[MS2] GeS₂ in P4₂/nmc, (001) plane strained biaxially by -3%: calculated E_gap = 1.84 eV; vs observed: unstrained GeS2 (phase not stated): band gap = 3.4 eV
[PBEsol] Ba2F3Cl in R3m: calculated E_gap = 5.94 eV
[GW (G0W0@PBE)] BaTiO₃ in Pm3̄m, in the SrTiO₃ lattice: calculated E_gap = 3.25 eV; vs observed: unstrained BaTiO3 (Pm-3m): band gap = 3.41 eV (thermal gap from high-temperature equilibrium conductivity (above 600 C), conductivity minimum vs PO2)
[PBEsol] Ge₂SiN₄ in Imma, sheared by +1.8% between the [001] and [100] axes: calculated E_gap = 2.29 eV
[GLLB-SC] M'-YTaO₄ in P2/c, (001) plane strained biaxially by -2.25%: calculated E_gap = 6.69 eV; vs observed: YTaO4 (P2/c): optical gap = 5.1 eV (at an unstated temperature, from absorption and luminescence, on a powder)
[rev-vdW-DF2] ZrSiTe in P4/nmm: calculated E_gap = 0.00 eV
[WC] Pt₂Ni₂SiGe₃ in Pm, (010) plane strained biaxially by -1.5%: calculated E_gap = 0.00 eV
[PBEsol] HfSiC₂ in P6₃mc: calculated E_gap = 0.97 eV
[HSE06] Ca₂LaTaO₆ in Pmm2, in the Pb₂LaTaO₆ lattice: calculated E_gap = 3.65 eV
[PBE] PbCaHf₂O₆ in P4/mmm: calculated E_gap = 3.30 eV
[HSE06@PBE] Zn₂HfSiO₆ in R3: calculated E_gap = 5.09 eV
[optB88-vdW] LiLaZn4Ge4 in P4mm: calculated E_gap = 0.00 eV